Calculated properties

Sc$_3$O$_4$Br in No. 123 by PBEsol → theoretical minimum direct energy gap 1.588 eV
ordered Ga$_{0.8}$Al$_{0.2}$P in No. 119, at 3 GPa by HSE06 → theoretical minimum direct energy gap 2.228 eV, median optical transition energy E$_{med}$ 5.531 eV
C$_{16}$H$_4$F$_{10}$N$_4$ in No. 2, at 2 GPa by r²SCAN+rVV10 → theoretical minimum direct energy gap 2.181 eV
C$_{12}$H$_{10}$N$_2$Te$_2$ in No. 1 by MN15 → theoretical minimum direct energy gap 4.102 eV
ordered Mg$_{0.25}$Cd$_{0.25}$Zn$_{0.5}$O in No. 121 by PBEsol+SOC → theoretical minimum direct energy gap 0.796 eV
ordered SrTe$_{0.8}$Se$_{0.2}$ in No. 12 by HSE06 → theoretical minimum direct energy gap 3.010 eV
ordered PdSe$_{0.5}$S$_{1.5}$ in No. 4, -2.4% biaxial strain in the (001) plane by HSE06 → theoretical minimum direct energy gap 1.884 eV
C$_3$H$_6$N$_8$O in No. 14, at 4 GPa by r²SCANh → theoretical minimum direct energy gap 3.842 eV
C4H12Sn in Pnma by HISS → theoretical minimum direct energy gap 6.853 eV, m$_h$* (harmonic average over directions) 5.385 m₀
strontium palladium fluoride (SrPdF$_6$) in No. 148 by DD-PBE0 → theoretical minimum direct energy gap 7.363 eV
ordered RbTe$_{0.75}$Se$_{0.25}$ in No. 6 by revTPSS → theoretical minimum direct energy gap 1.125 eV
Y3AsOS2 in C2/m by MS1 (remark: doubtful: the gap is so narrow that the bands may be crossed or inverted) → theoretical minimum direct energy gap 0.049 eV
magnesium silver tin sulfide (MgAg$_2$SnS$_4$) in No. 23 by MGGAC → theoretical minimum direct energy gap 2.452 eV
C6Br6 in P21/c, +0.75% biaxial strain in the (100) plane by r²SCAN50 → theoretical minimum direct energy gap 6.332 eV
SrCdF4 in I41/a, on the lattice of SrZnF4 by optB88-vdW → theoretical minimum direct energy gap 4.383 eV
potassium tantalum selenide (KTaSe$_2$) in No. 194 by SG4 → theoretical minimum direct energy gap 1.304 eV
gurimite (barium orthovanadate) by HSE06 → theoretical minimum direct energy gap 5.551 eV [expt.: band gap = 3.8 eV (powder, diffuse reflectance)]
BeCdHg4Zn2Te8 in Cm, at 4 GPa by LDA (remark: doubtful: the gap is so narrow that the bands may be crossed or inverted) → theoretical minimum direct energy gap 0.050 eV
C$_4$H$_{11}$NO$_2$Te in No. 31 by DSH → theoretical minimum direct energy gap 6.530 eV
In2PbMgCl6 in R-3 by HSE06 → theoretical minimum direct energy gap 3.623 eV
C$_{20}$H$_{17}$N$_3$O$_3$ in No. 1, at 1.5 GPa by DD-PBE0 → theoretical minimum direct energy gap 5.252 eV
Sc$_2$In$_2$As$_3$F$_3$ in No. 5, on the lattice of Sc2In2P3F3 by HSE06 → theoretical minimum direct energy gap 0.806 eV, median optical transition energy E$_{med}$ 3.583 eV
hafnium oxide (HfO$_3$) in No. 63 by HSE06+D3(BJ) → theoretical minimum direct energy gap 5.535 eV
C$_3$BrN in No. 11 by r²SCAN+D3(BJ) → theoretical minimum direct energy gap 3.817 eV